| formula | symmetry | system | theory | result | observed |
|---|---|---|---|---|---|
| BaSiN₂ | Cmce, No. 64 | - | DD-r2SCANH with spin-orbit coupling | calculated E_g 4.81 eV | optical gap 4.1 eV (roughly, at an unstated temperature) |
| InGd₃O₆ | Ia3̄, No. 206 | - | HSE06, on the structure from r2SCAN | ε_∞ (HSE06) 3.82 | - |
| InRb₂Ge₄As₇ | Cm, No. 8 | - | r2SCAN | volume per atom 28.5 A^3/atom | - |
| Zn₄La₃Ge₄ | Immm, No. 71 | - | r2SCAN | r2SCAN resistivity of a square wire of width 8 nm at 300 K, including any spin-orbit correction 92.4 μΩ·cm; electron Drude lifetime τ_D at T = 300 K from r2SCAN, with spin–orbit correction if any 7.3 fs; phonon contribution to the resistivity at 77 K from Ziman's formula with the r2SCAN functional and any spin-orbit coupling (SOC) correction 15.55 μΩ·cm; Drude plasma energy at the r2SCAN level, with any correction for the spin-orbit interaction 2.99 eV; relative increase in electron-phonon resistivity with temperature at 300 K in r²SCAN (spin-orbit correction included, if any) 0.345 % per K; ratio of the resistivity along the least conductive direction to that along the most conductive 1.36 | - |
| Sn₂Mg₄Ca | P4₂/mnm, No. 136 | - | Eliashberg theory (on r2SCAN's linear response, with PBEsol's spin-orbit correction) | clean-limit coherence length 273 nm; electron–phonon coupling constant times mean square phonon energy (r2SCAN, including any spin–orbit correction) 155 meV²; logarithmic average phonon frequency ω_log in r2SCAN, including any spin-orbit correction 11.6 meV | - |
| Y₂AsO | R3̄m, No. 166 | - | r2SCAN | bulk modulus 106 GPa | - |
| ZnSrSe₂ | Amm2, No. 38 | no spin | r2SCAN+rVV10 | E_form -1.46 eV atom⁻¹ | - |
| InAu₂Zr₂ | P4/mbm, No. 127 | - | r2SCAN | volume per atom 20.6 A^3/atom | - |